Pb2TiSnO6 (space group P4/mmm), at 10 GPa
functional: PBEsol
V/N: 12.2 A^3/atom

Na$_3$Li$_2$Cl$_5$ (space group C2/m, no. 12)
functional: PBEsol
remark: doubtful: it includes the strain energy of another functional's geometry
ΔH$_f$: -1.85 eV/atom

cubic barium zirconate (space group Pm$\bar{3}$m, no. 221)
functional: PBEsol
softest optical mode frequency at q = 0 (negative if unstable): 88.74 1/cm
ε$_∞$ (isotropic average): 4.934
long-wavelength index of refraction (isotropic average): 2.221
birefringence (n$_e$ − n$_o$): 0.000
lab value: electronic permittivity 4

AlB2N2P (space group Imm2)
functional: PBEsol
ΔH$_f$: -0.70 eV/atom

Cd$_4$HgTe$_5$ (space group P3m1, no. 156)
functional: PBEsol
ΔH$_f$: -0.32 eV/atom

rock-salt GaN (space group Fm-3m), -4.5% biaxial strain in the (001) plane, other dimensions held
functional: LDA
theoretical E$_g$^dir: 3.997 eV
lab value: unstrained GaN (P63mc): band gap 3.3 eV (298 K)

tungsten trisulfide (WS$_3$) (space group Pm$\bar{3}$m, no. 221), +2.4% (111) biaxial strain, out-of-plane dimension fixed
functional: optB88-vdW
remark: without LO-TO splitting
highest-frequency Γ mode without LO–TO splitting: 310 1/cm

Nb$_2$W$_3$ (space group Fmmm, no. 69)
functional: AM05
V/N: 16.3 A^3/atom

wurtzite SiGe, initialized in the wurtzite phase
functional: PBE
V/N: 22.1 A^3/atom

CuIn$_2$Te$_4$ (space group I$\bar{4}$, no. 82), -1% equibiaxial strain in (100)
functional: PBEsol
density of states within about 0.2 eV of the Fermi energy: 0.509 states/eV per atom
E$_{strain}$: 0.859 meV/atom
direction-averaged in-plane stress σ$_{ip}$ (positive for tension): -0.367 GPa

B2 TiNi (space group Pm-3m)
functional: r²SCAN
density of states within about 0.2 eV of the Fermi energy: 1.268 states/eV per atom
avg. Fermi velocity v$_F$: 3.578 10⁵ m/s

Mn$_3$IrN (space group Pm$\bar{3}$m, no. 221), +1% equibiaxial strain in (001)
functional: revPBE
remark: doubtful
theoretical band gap: 0.00 eV

MnSe2 (space group Pa-3), +3% biaxial strain in the (001) plane
functional: PBEsol
remark: not the ground state
net magnetic moment μ: 0.35 μ_B/atom
lab value: MnSe2 (P-3m1): saturation moment per atom 1.3 μB (monolayer, film, approximate, MBE-grown on GaSe-seeded GaAs)

Mg4PBr5 (space group P-62m)
functional: PBE
softest optical mode frequency at q = 0 (negative if unstable): 46.27 1/cm
ε$_∞$ (isotropic average): 3.778
long-wavelength index of refraction (isotropic average): 1.944
birefringence (n$_e$ − n$_o$): 0.131

Ga$_3$P$_2$Sb (space group P3m1, no. 156), cell parameters taken from In$_3$P$_2$Sb
functional: MACE-MPA-0 (machine-learned potential)
C44: 21.93 GPa
Poisson's ratio from the Hill-averaged bulk and shear moduli: -0.012
polycrystalline P-wave velocity: 3.461 km/s
transverse sound velocity v$_t$ of the polycrystalline aggregate: 2.461 km/s
Debye temperature (elastic): 256.6 K

Ba$_2$TiTaO$_6$ (space group P4/mmm, no. 123)
functional: RPBE
net magnetic moment μ: 0.04 μ_B/atom

IrNi$_2$Cu (space group P4/mmm, no. 123)
functional: PBEsol
net magnetic moment μ: 0.31 μ_B/atom

CoNiSi$_4$ (space group C2/m, no. 12), +3% axial strain in the [001] direction
functional: PBEsol
density of states within about 0.4 eV of the Fermi energy: 0.205 states/eV per atom

TaWAs$_2$ (space group Pmm2, no. 25)
functional: PET-OMat-S (machine-learned potential)
remark: without LO-TO splitting
highest-frequency Γ mode without LO–TO splitting: 262 1/cm

TiCo2Al (space group P4/mmm), -1.5% uniaxial strain along [001]
functional: PBEsol
average Poisson strain: 0.513 %

PbTi$_2$ZrO$_6$ (space group P4/mmm, no. 123)
functional: SevenNet-0 (machine-learned potential)
ΔH$_f$: -2.45 eV/atom

Hg$_2$Zn$_2$SeTe$_3$ (space group Pm, no. 6), +1% equibiaxial strain in (001)
functional: Stillinger-Weber (force field)
E$_{strain}$: 1.508 meV/atom
direction-averaged in-plane stress σ$_{ip}$ (positive for tension): 0.819 GPa

TiSiC2 (space group P-4m2)
functional: PBE
average electron effective mass: 0.51 m₀

alumina (Al$_2$O$_3$) (space group R3m, no. 160)
functional: LDA
V/N: 8.9 A^3/atom
lab value: Al2O3 (R-3c): volume 8.48 Å³/atom (diffraction)

KY$_2$CuS$_4$ (space group Cmcm, no. 63), -1% equibiaxial strain in (001)
functional: PBEsol
hole conductivity effective mass (directional harmonic mean): 0.639 m₀
E$_{strain}$: 1.671 meV/atom
direction-averaged in-plane stress σ$_{ip}$ (positive for tension): -1.232 GPa

Pb$_2$SSe (space group R$\bar{3}$m, no. 166)
functional: r2SCAN+rVV10
softest optical mode frequency at q = 0 (negative if unstable): 49.06 1/cm

yttrium(III) selenide (Y$_2$Se$_3$) (space group R$\bar{3}$m, no. 166)
functional: PBE+D3(BJ)
V/N: 27.5 A^3/atom

Sc$_2$S$_2$Se (space group P$\bar{3}$m1, no. 164)
functional: LAK
average electron effective mass: 1.30 m₀

LaNi$_3$Ga$_2$ (space group P$\bar{6}$2m, no. 189)
functional: PBE
net magnetic moment μ: 0.00 μ_B/atom

niobium nitride (NbN) (space group Fm$\bar{3}$m, no. 225)
functional: r²SCAN
density of states within about 0.2 eV of the Fermi energy: 0.476 states/eV per atom

CdZn$_3$S$_2$Se$_2$ (space group P3m1, no. 156), cell parameters taken from MgZn$_3$S$_2$Se$_2$
functional: PBE
softest optical mode frequency at q = 0 (negative if unstable): 33.04 1/cm

CoAgAl (space group P3m1), +1.6% biaxial strain in the (0001) plane
functional: CHGNet 0.3.0 (machine-learned potential)
E$_{strain}$: 5.058 meV/atom
direction-averaged in-plane stress σ$_{ip}$ (positive for tension): 3.513 GPa